crystal & space group & case & functional & volume [Å³ per atom] & experimental value \\
\hline
ScTaC₂ & R3̄m & - & r²SCAN & 11.7 & - \\
GeAs₂O₇ & P1̄ & - & r2SCAN+rVV10 & 12.8 & - \\
ordered In₀.₂₅Ga₀.₇₅Te & P2/m & - & r2SCAN+rVV10 & 32.5 & - \\
BaLaPd₂ & Pmmn & - & r2SCAN+rVV10 & 27.6 & - \\
Ca₉Ge₂S₈ & P2 & - & r²SCAN & 24.5 & - \\
Ba₈Bi₄Sc₃GaO₂₄ & Pm3̄m & - & r²SCAN & 14.5 & - \\
MgAuScO₃ & R3m & - & r²SCAN & 13.1 & - \\
Ba₄TcO₆ & R3̄c & - & r²SCAN & 17.6 & - \\
BiAuO₂ & C2/c & - & HSE & 20.4 & - \\
Sr₂NdN₂Cl & P3̄m1 & - & vdW-DF-cx & 20.3 & - \\
Sc₄Zr₃O₁₂ & R3 & - & HSE & 11.6 & - \\
NiTiF8 & Cmm2 & no spin & r2SCAN+rVV10 & 11.5 & - \\
LuIn₃ & Pm3̄m & - & MS2 & 23.2 & volume 23.59 Å³/atom (diffraction) \\
SrBe₄O₅ & Cmm2 & - & r²SCAN & 10.6 & - \\
CsPtGa2 & P-3m1 & - & r2SCAN+rVV10 & 29.8 & - \\
Na₂AuB₅O₉ & P2₁2₁2₁ & - & r²SCAN & 10.4 & - \\